Calculated properties

With DFT-HSE06, we obtain for triclinic C13H16AgClN2 (P-1, No. 2) a calculated band-gap energy of 4.6 eV.
Calculations on TlPdH2Cl8 (P-1) with DFT-HSE06 yield a calculated band-gap energy of 2.1 eV.
With DFT-HSE06, we obtain for trigonal BaMg5Bi4 (P-3m1, No. 164) a calculated band-gap energy of 0.6 eV.
Calculations on hexagonal Ag2HfF6 (P-62m, No. 189) with GW (G0W0@r2SCAN) yield a calculated band-gap energy of 5.8 eV.
With DFT-HSE06, we obtain for cubic SrPd4F12 (Im-3, No. 204) a calculated band-gap energy of 0.3 eV.
Calculations on cubic La7In (Fm-3m, No. 225) with DFT-r2SCAN yield a calculated band-gap energy of 0.0 eV.
With DFT-HSE06, we obtain for Na2TlPuBr6 (R3) a calculated band-gap energy of 3.3 eV.
Calculations on rhombohedral RbTl2UBr6 (R3, No. 146) with DFT-HSE06 yield a calculated band-gap energy of 3.1 eV.
With DFT-HSE06, we obtain for perovskite BiRhO3 a calculated band-gap energy of 1.7 eV. In experiments on it, the band gap is 1.3 eV (powder, diffuse reflectance).
With DFT-HSE06, we obtain for triclinic C10H16CdN2O4S4 (P-1, No. 2) a calculated band-gap energy of 5.4 eV.
With DFT-HSE06, we obtain for C12H8BrF3N2O3 (P-1) a calculated band-gap energy of 3.0 eV.
With DFT-HSE06, we obtain for monoclinic SmYBr3 (C2/m, No. 12) (remark: 4f levels left out) a calculated band-gap energy of 1.1 eV.